{"compound": "TiHfS4", "space_group": "P2_1", "method": "HSE06", "unit-cell parameter a [angstrom]": 5.943, "b [angstrom]": 6.165, "c-axis length [angstrom]": 6.210, "calculated density [g/cc]": 5.240, "mean distance to the closest neighbouring atom [angstrom]": 2.434, "interaxial angle β in the conventional cell [°]": 98.96}
{"compound": "BiLa2O2", "space_group": "I4/mmm", "system": "Bi-site Pd (Pd_Bi), 1 of 5 replaced", "method": "r2SCAN", "unit-cell parameter a [angstrom]": 4.091, "c-axis length [angstrom]": 14.09, "⟨dNN⟩ (dopant site, 20-fold coordination) [angstrom]": 4.017, "per-atom volume change ΔV/V0 [%]": -0.298}
{"compound": "NbTa7C8", "space_group": "P2/m", "method": "r2SCAN", "unit-cell parameter a [angstrom]": 5.469, "b [angstrom]": 3.157, "c-axis length [angstrom]": 10.47}
{"compound": "ThBrCl", "space_group": "P21/m", "method": "r2SCAN+D3(BJ)", "unit-cell parameter a [angstrom]": 6.273, "b [angstrom]": 3.643, "c-axis length [angstrom]": 7.354, "calculated density [g/cc]": 6.866, "mean distance to the closest neighbouring atom [angstrom]": 2.933, "interaxial angle β in the conventional cell [°]": 91.04}
{"compound": "GaNiFe2", "space_group": "F-43m", "method": "r2SCAN", "unit-cell parameter a [angstrom]": 5.721, "calculated density [g/cc]": 8.519, "mean distance to the closest neighbouring atom [angstrom]": 2.477, "minimum interatomic distance [angstrom]": 2.477, "experiment": "a = 5.776 Å (inverse Heusler, Hg2CuTi type, XRD refinement)"}
{"compound": "GaMn", "space_group": "R-3m", "system": "Ga-site Ge (Ge_Ga) (site 1 of 3), 1 of 13 replaced", "method": "r2SCAN", "unit-cell parameter a [angstrom]": 12.64, "c-axis length [angstrom]": 7.935, "⟨dNN⟩ (dopant site, 12-fold coordination) [angstrom]": 2.614, "per-atom volume change ΔV/V0 [%]": -1.056}
{"compound": "GaCuPdO4", "space_group": "Imma", "system": "Pd-site Co (Co_Pd), 1 of 4 replaced", "method": "r2SCAN", "unit-cell parameter a [angstrom]": 5.908, "b [angstrom]": 5.973, "c-axis length [angstrom]": 8.348, "⟨dNN⟩ (dopant site, 6-fold coordination) [angstrom]": 1.928, "per-atom volume change ΔV/V0 [%]": -2.398}
{"compound": "InSn2AgTe4", "space_group": "P2/m", "method": "r2SCAN", "unit-cell parameter a [angstrom]": 7.506, "b [angstrom]": 4.393, "c-axis length [angstrom]": 7.585}
{"compound": "Ni2Sn", "space_group": "P63/mmc", "system": "Fe substituting for Ni (11-fold site), 1 in 24", "method": "r2SCAN", "unit-cell parameter a [angstrom]": 4.256, "c-axis length [angstrom]": 5.226, "⟨dNN⟩ (dopant site, 11-fold coordination) [angstrom]": 2.679, "per-atom volume change ΔV/V0 [%]": 0.522}
{"compound": "Pb3MgS2Se2", "space_group": "R3m", "system": "Pb-site Ge (Ge_Pb) (next to 6 S), 1 of 12 replaced", "method": "r2SCAN", "unit-cell parameter a [angstrom]": 4.136, "c-axis length [angstrom]": 41.60, "⟨dNN⟩ (dopant site, 6-fold coordination) [angstrom]": 2.937, "per-atom volume change ΔV/V0 [%]": -0.374}
{"compound": "Al8IrTi2", "space_group": "P4/mmm", "method": "r2SCAN", "unit-cell parameter a [angstrom]": 4.079, "c-axis length [angstrom]": 10.55, "calculated density [g/cc]": 4.768, "mean distance to the closest neighbouring atom [angstrom]": 2.655, "mean bond length at the Ti site for 12-fold coordination [angstrom]": 2.836}
{"compound": "Cu2Co3Y", "space_group": "P6/mmm", "method": "r2SCAN", "unit-cell parameter a [angstrom]": 4.856, "c-axis length [angstrom]": 4.129}
{"compound": "ZnIrY", "space_group": "P31m", "system": "Y-site Gd (Gd_Y), 1 of 9 replaced", "method": "PBEsol", "unit-cell parameter a [angstrom]": 7.021, "c-axis length [angstrom]": 3.892, "⟨dNN⟩ (dopant site, 11-fold coordination) [angstrom]": 3.031, "per-atom volume change ΔV/V0 [%]": 0.135}
{"compound": "BiSr4P2", "space_group": "I-42d", "system": "Bi-site Sn (Sn_Bi), with 12.5% tin", "method": "r2SCAN", "unit-cell parameter a [angstrom]": 9.629, "c-axis length [angstrom]": 9.498, "⟨dNN⟩ (dopant site, 8-fold coordination) [angstrom]": 3.466, "per-atom volume change ΔV/V0 [%]": -0.070}
{"compound": "Nb5Ge", "space_group": "Cmmm", "method": "r2SCAN", "unit-cell parameter a [angstrom]": 4.433, "b [angstrom]": 13.61, "c-axis length [angstrom]": 3.475, "calculated density [g/cc]": 8.509, "mean distance to the closest neighbouring atom [angstrom]": 2.802, "minimum interatomic distance [angstrom]": 2.787}
{"compound": "tetragonal trilead tetraoxide", "system": "Pb-site Si (Si_Pb) (6-fold site), 1 of 12 replaced", "method": "r2SCAN", "unit-cell parameter a [angstrom]": 8.770, "c-axis length [angstrom]": 6.399, "⟨dNN⟩ (dopant site, 6-fold coordination) [angstrom]": 1.837, "per-atom volume change ΔV/V0 [%]": -6.344}